DFT results

Ni$_{3}$Pd (#225) | PBEsol | mean atomic volume: 12 A^3/atom
shandite-type Ni3Pb2Se2 (R-3m) | PBEsol | mean atomic volume: 18 A^3/atom; vs experiment: volume 18.59 Å³/atom (diffraction)